First-principles data

- L11 NiCu [R-3m]: GGA-PBE average band velocity magnitude at E_F 3.550 10⁵ m/s
- Ti2PtNiSi4 [Pm], biaxial ε_∥ = +1.6%, (001) plane: PW91 density of states within about 0.2 eV of the Fermi energy 0.382 states/eV per atom
- In5ScN6 [P31m]: PET-OMat-S+D3(BJ) (machine-learned potential) enthalpy of formation -0.33 eV atom⁻¹
- Mn2FeNi [P4/mmm], -1.5% uniaxial strain along [110]: MEAM (force field) atomic volume 11.8 A^3/atom
- Ba2ZrTiO6 [P4/mmm], 16 GPa: r2SCAN+SOC atomic volume 12.7 A^3/atom
- NbTa [Cmmm]: GGA-PBE transverse elastic wave velocity in the polycrystal 1.990 km s⁻¹, Debye temperature from elastic constants 254.0 K; vs experiment: NbTa (alloy, Im-3m): Debye temperature 239 K (calorimetric, T³ term of normal-state heat capacity)
- IrPtO4 [Cmmm], -2% uniaxial strain along [100]: GGA-PBE density of states within about 0.2 eV of the Fermi energy 0.680 states/eV per atom, strain-induced change in total energy 5.691 meV per atom, uniaxial stress σ (positive in tension) -8.104 GPa
- Mo2CoPtSi2 [R-3m]: GGA-PBE density of states within about 0.2 eV of the Fermi energy 0.829 states/eV per atom
- Na4NBr [P-6m2]: GGA-PBE atomic volume 23.0 A^3/atom
- ordered MnS0.5Se0.5 [R-3m], biaxial ε_∥ = +3%, (0001) plane: r²SCAN largest local spin magnetic moment μ_spin 4.378 μB, strain-induced change in total energy 14.26 meV per atom, average in-plane normal stress (+ tensile, − compressive) 4.118 GPa
- B4 magnesia, under uniaxial strain of +0.8% in the [0001] direction: rigid-ion Morse (force field) atomic volume 12.1 A^3/atom; vs experiment: unstrained MgO (Fm-3m): volume 9.33 Å³/atom (diffraction)
- B2NP [Pmm2], at 1.5 GPa: PBE+D3(BJ) atomic volume 11.5 A^3/atom
- HfSiO4 [P-6m2], -3% biaxial strain in the (0001) plane: AM05 theoretical minimum direct band gap 4.778 eV
- chromium(VI) oxide (CrO3) [Ama2]: PBE+D3(BJ) atomic volume 14.6 A^3/atom; vs experiment: volume 14.71 Å³/atom (diffraction)
- wurtzite CdTe [P63mc], started as wurtzite: GGA-PBE theoretical minimum direct band gap 0.646 eV; vs experiment: CdTe (P63mc): band gap 1.47 eV (film, UV-Vis absorption)
- CrMnAs2 [Pnnm]: SevenNet-l3i5 (machine-learned potential) enthalpy of formation -0.26 eV atom⁻¹